rock-salt NaBr, -1.2% isotropic strain within the (001) plane by GW (G₀W₀@PBE) → calculated minimum direct band gap 6.803 eV; vs experiment: unstrained NaBr (Fm-3m): band gap = 7.1 eV